Calculated properties

When LiNi2Si (lithium nickel silicide) (P6_3/mmc, No. 194) is calculated with SevenNet-l3i5 (machine-learned potential), the cell volume per atom is 12.2 Å³/atom.
When LiMnO2 (Fddd) (-2.25% biaxial strain in the (001) plane) is calculated with DFT (PBEsol), the cell volume per atom is 8.9 Å³/atom. Experiment gives unstrained LiMnO2 (Pmmn) a volume of 9.24 Å³/atom (diffraction).